Simulation summary

Formula, Space group, Case, Functional, Remark, Result, measured
A15 V3Pt, Pm-3n, -, DFT-r2SCAN, -, cell volume per atom 14 Å³/atom, volume 13.89 Å³/atom (diffraction)
Pd3LaB, No. 221, -, DFT-r2SCAN, -, density of states within about 0.2 eV of the Fermi energy 0.786 states/eV per atom, -
HfZr2CrC4, C2/m, -, DFT-PBEsol, -, density of states within about 0.2 eV of the Fermi energy 0.376 states/eV per atom; spin polarization near EF 44.52 %; maximum local spin moment 1.491 μ_B, -
Ba2Au4Zn3Ga, P-4m2, "+4.5% biaxial strain in the (001) plane, other dimensions held", DFT-r2SCAN, -, average nearest-neighbor distance 2.884 Å; d_min(Ba–first shell) 3.487 Å; first-shell Ba bond distance (max.) 3.798 Å, -
caesium uranate, No. 139, -, DFT-HSE06, -, formation energy -2.8 eV atom⁻¹, "formation enthalpy -1928.5 kJ/mol (powder, 298.15 K, from HF cycle, solution calorimetry)"
CdAu2SiSe4, No. 31, -, DFT-PBEsol, -, me* 0.27 m_0, -
K2AgCl, Cmcm, -, GAM, -, cell volume per atom 37 Å³/atom, -
ordered Hf0.5Ti1.5CN, No. 166, -, DFT-PBEsol, without LO-TO splitting, highest Γ-point phonon frequency 702 1/cm, -
TaV7, I4/mmm, at 12 GPa, HISS, -, cell volume per atom 13 Å³/atom, -
CuAu3Ag2In4Sn2, Pmm2, -, DFT-PBEsol, -, frequency of the highest optical mode at Γ in the computed cell 182.3 1/cm, -
C10H24P2O4, No. 12, -, CAM-B3LYP, -, theoretical band-gap energy 8.2 eV, -
InSbSSe2, No. 156, +1% uniaxial strain along [11-20], DFT (LDA), -, me* 0.18 m_0, -
Ga2Co3Mn, No. 164, "+2.4% uniaxial strain along [1-100], other dimensions held", MACE-MPA-0 (machine-learned potential), -, strain energy Es 6.417 meV per atom; longitudinal stress in uniaxial tension (+) or compression (−) 6.894 GPa, -
NiCu3Ti12, No. 139, +1% uniaxial strain along [110], DFT-PBEsol, -, cell volume per atom 15 Å³/atom, -
ordered Ba0.5Sr0.5GaH5, No. 44, -, DFT-r2SCAN, doubtful, average nearest-neighbor distance 1.853 Å, -
SnNiLa, No. 194, -, PET-OMat-S (machine-learned potential), -, Voigt–Reuss–Hill shear modulus 10.47 GPa; aggregate Young's modulus Y (VRH) 29.78 GPa; elastic modulus C11 95.65 GPa; elastic modulus C12 88.74 GPa; elastic modulus C13 58.21 GPa; elastic modulus C33 55.21 GPa, -
SnInAuTe4, No. 82, -, GW (G0W0@r2SCAN), -, theoretical band-gap energy 0.9 eV, -
Ga2Ge2O7, No. 15, -, DFT-PBEsol, doubtful, reciprocal of the direction-averaged inverse hole effective mass 7.321 m_0, -
C4H12Br4FeAs, F-43m, -, SevenNet-l3i5+D3(BJ) (machine-learned potential), -, Voigt–Reuss–Hill shear modulus 4.78 GPa; aggregate Young's modulus Y (VRH) 12.62 GPa; elastic modulus C11 16.59 GPa; elastic modulus C12 9.22 GPa; elastic modulus C44 5.69 GPa; polycrystalline Poisson's ratio ν (Hill average) 0.320, -
HfZr4Se5Te5, P3m1, +1.5% uniaxial strain along [1-100], r2SCAN+rVV10, -, density of states within about 0.4 eV of the Fermi energy 0.223 states/eV per atom; strain energy Es 1.535 meV per atom; longitudinal stress in uniaxial tension (+) or compression (−) 1.270 GPa, -
body-centered cubic elemental magnesium, -, -, vdW-DF2, -, cell volume per atom 23 Å³/atom, Mg (P63/mmc): volume 23.24 Å³/atom (diffraction)
ordered Sn2HgS1.5Te1.5, No. 6, at 4 GPa, HSEsol, -, theoretical band-gap energy 0.7 eV, -
cesium bromodichloride, No. 194, -, DFT-r2SCAN, -, me* 1.90 m_0, -
Ga4Co5Fe, No. 123, +1.6% biaxial strain in the (100) plane, PBEsol+DMFT, -, maximum long-time d-shell magnetic moment in the paramagnetic phase 2.513 μ_B; largest instantaneous d-shell magnetic moment 2.739 μ_B, -